Calculated properties

tetragonal Cs2Se in P42/mnm
functional: r²SCAN+rVV10
volume: 59 Å³/atom

cubic Na3ScF6 in Fm-3m
functional: r2SCAN
volume: 14 Å³/atom
lab value: Na3ScF6 (P21/c): volume = 13.20 Å³/atom (diffraction)

hexagonal GdGa2 in P63/mmc
functional: PBE
volume: 22 Å³/atom
lab value: GdGa2 (P6/mmm): volume = 21.30 Å³/atom (diffraction)

rhombohedral Ca3CuOsO6 in R-3c
functional: r2SCAN
volume: 12 Å³/atom

cubic Li2NbV3O8 in P4332
functional: r²SCAN+U
volume: 11 Å³/atom

tetragonal RuPd2Be3 in P4/mmm
functional: r2SCAN
volume: 11 Å³/atom

CuZn2GaSe4 in P2221
functional: r²SCANh
volume: 22 Å³/atom

rock-salt KBr in Fm-3m
functional: r²SCAN0
volume: 36 Å³/atom
lab value: volume = 35.69 Å³/atom (diffraction)

tetragonal LuYPt2In in P42/mnm
functional: r2SCAN
volume: 21 Å³/atom

Ca2GeSiN4 in C2
functional: HSE06
volume: 14 Å³/atom

K2ZnBr4 in P21/m
functional: PBE
volume: 36 Å³/atom
lab value: volume = 33.26 Å³/atom (291 K, diffraction)

monoclinic LiLuMo2O8 in P2
functional: r2SCAN
volume: 12 Å³/atom